DFT results

monoclinic Pb5Zr3Ti2O15 (space group Cm, #8), Al_Ti
functional: the study of a defect (r2SCAN, against HSE06's band edges, with one trapped carrier's self-interaction removed)
E_form (mid-gap Fermi level, growth conditions favoring the defect): -0.01 eV

SrZnBi2 (space group I4/mmm), interstitial F
functional: r2SCAN+rVV10
binding energy of a single interstitial F atom: 3.59 eV
volume occupied by a single inserted F atom: 25.2 Å³
change in the cell's net magnetic moment due to a single fluorine interstitial: 0.53 μ_B

monoclinic Te2O5 (space group P21, #4), (001) surface
functional: r2SCAN+rVV10
ionization energy: 7.38 eV

tetragonal ThSnSe (space group P4/nmm, #129), (111) surface
functional: r2SCAN+rVV10
work function Φ: 3.28 eV

triclinic BiCo8O4(PO4)3F4 (space group P1, #1)
functional: r2SCAN+U
net magnetization: 0.00 μB per atom

orthorhombic ZnCrO4 (space group Cmcm, #63)
functional: r2SCAN
modulus of rigidity: 43 GPa
modulus of elasticity: 109 GPa

Hf4NiRh (space group F-43m), compare: elements
functional: RPBE
GGA-RPBE atomic volume: 19.34 Å^3/atom
RPBE formation energy: -0.461 eV per atom

rhombohedral In3AlO6 (space group R-3, #148), (11-23) surface
functional: r2SCAN
surface energy per unit area: 1.37 J/m²

orthorhombic YRhCd2 (space group Cmcm, #63), (010) surface
functional: r2SCAN
ΔE_ads of undissociated N2 at the r²SCAN level: -0.40 eV

tetragonal CsRh2As2 (space group I4/mmm, #139), (001) surface
functional: the study of adsorption in HSE06 (starting from r2SCAN's structures)
ΔE_H* (HSE06): 0.71 eV
HSE06 adsorption energy of CO: -0.225 eV
HSE06 adsorption energy difference E_ads(H) − E_ads(CO): 0.93 eV

orthorhombic PbCrO(BO3) (space group Pnma, #62)
functional: r2SCAN+rVV10
modulus of rigidity: 50 GPa
modulus of elasticity: 127 GPa

Ni3Se8 (space group R-3)
functional: OFR2
enthalpy of formation: -0.23 eV per atom

chalcopyrite ZnSnAs2, (213) surface
functional: r2SCAN
remark: may be polar
surface energy per unit area: 0.81 J/m²

rhombohedral Fe3Ge2 (space group R-3m, #166), (01-12) surface
functional: r2SCAN
surface energy per unit area: 1.45 J/m²

tetragonal RbSrNb2O6 (space group P4/mmm, #123)
functional: r2SCAN+rVV10
enthalpy of formation: -3.01 eV per atom

OsTe2 (space group Pnnm)
functional: r2SCAN
volume per atom: 23.2 Å^3/atom
expt.: OsTe2 (Pa-3): volume 21.81 Å³/atom (diffraction)